DFT results

2H-MoTe2 (P63/mmc, hexagonal), [11-20] axis strained by +2%, remaining dimensions unchanged
functional: HSE06 hybrid DFT
computed Eg^dir: 1.322 eV
experiment: unstrained MoTe2 (P63/mmc): smallest direct gap 1.06 eV (spectroscopic ellipsometry)

tetragonal Mg2CuGaSe4 (I-42m, tetragonal)
functional: BEEF-vdW
directionally averaged hole effective mass (harmonic mean): 0.551 m_0